Simulation summary

rocksalt AlN was studied in PBEsol, where its average volume per atom equals 8.3 Å³ per atom. Experimentally, AlN (P63mc) has a volume of 10.43 Å³/atom (diffraction). Within PET-OMat-S (machine-learned potential), ordered Cu3P1.5As0.5 (space group R-3m) is found to have a bulk modulus B of 96 GPa. Within PBE+U, LaSm3Cr4O12 (space group Pm) is found to have an a of 5.446 Å, a lattice parameter b of 7.782 Å, a cell length c of 5.620 Å and an angle β between the conventional lattice vectors a and c of 90.00 °. hydrophilite (CaCl2) was studied in PET-OMAD-S (machine-learned potential) (remark: without LO-TO splitting), where its highest Γ-point phonon frequency equals 246 cm⁻¹. SrHfO3 (space group P4/mbm) was studied in PBEsol, where its average volume per atom equals 13.5 Å³ per atom. Within PBE, TlGaPAs (space group Pmm2) (in the unit cell of TlInPAs) (remark: doubtful) is found to have a polycrystalline shear modulus in the Voigt-Reuss-Hill approximation of 25.86 GPa, an E_VRH of 59.73 GPa, a VRH Poisson's ratio of 0.155, a polycrystalline longitudinal sound velocity of 3.420 km/s, an isotropic aggregate V_S of 2.186 km/s and a θ_D from elastic constants of 232.4 K. Within r2SCAN, ordered WS1.25Se0.75 (space group Pm) is found to have a directionally averaged hole effective mass (harmonic mean) of 0.669 m₀. Within PBEsol, CrB-type SrSi is found to have an average volume per atom of 26.9 Å³ per atom. Measurements on SrSi (Cmcm) find a volume of 27.64 Å³/atom (diffraction).